Task: estimate the PBEsol result for BaAgSb in P-6m2, No. 187.
Answer: density of states within about 0.2 eV of the Fermi energy 0.219 states/eV per atom, average Fermi velocity 2.082 10⁵ m/s, Hill-averaged shear modulus GH 26.97 GPa, modulus of elasticity (Hill average) 67.69 GPa, second-order elastic constant C11 104.4 GPa and second-order elastic constant C12 41.65 GPa

In the lab, unstrained Mn3Ge (Pm-3m) shows an ordered moment of 0.87 μB (powder, for Mn, saturation magnetisation per Mn).
Q: What does optB86b-vdW give for Cu3Au-type Mn3Ge (under biaxial strain of -1% in the (001) plane)?
A: The density of states within about 0.2 eV of the Fermi energy is 1.159 states/eV per atom, the average Fermi velocity is 1.849 10⁵ m/s, the electron spin polarization in an energy window around EF is 57.29 %, the max. atomic spin moment ms is 1.698 μ_B, the E_strained − E_unstrained is 0.769 meV per atom and the direction-averaged in-plane stress σip (positive for tension) is -1.259 GPa.

Task: estimate the LDA result for Fe4Al3 in I4/mmm, No. 139.
Answer: density of states within about 0.2 eV of the Fermi energy 0.536 states/eV per atom, electron spin polarization in an energy window around EF -10.37 % and max. atomic spin moment ms 2.382 μ_B

Q: What does TASK give for Au2GeSSe2 in Imm2, No. 44?
A: The density of states within about 0.2 eV of the Fermi energy is 0.355 states/eV per atom.

Q: What does PBEsol give for TaSc2Ru3 in P4/mmm, No. 123?
A: The density of states within about 0.2 eV of the Fermi energy is 0.298 states/eV per atom, the Hill-averaged shear modulus GH is 92.80 GPa, the modulus of elasticity (Hill average) is 239.3 GPa, the second-order elastic constant C11 is 369.8 GPa, the second-order elastic constant C12 is 116.7 GPa and the second-order elastic constant C13 is 101.0 GPa.

Task: estimate the GAM result for RuSi in C2/m, No. 12.
Answer: density of states within about 0.2 eV of the Fermi energy 0.654 states/eV per atom and average Fermi velocity 3.313 10⁵ m/s

Q: What does LDA give for TaPt8 in I4/mmm, No. 139 (+1.6% [100] uniaxial strain)?
A: The density of states within about 0.2 eV of the Fermi energy is 0.869 states/eV per atom.

Q: What does SCAN give for Mo3C2 in C2/m, No. 12?
A: The density of states within about 0.2 eV of the Fermi energy is 0.522 states/eV per atom.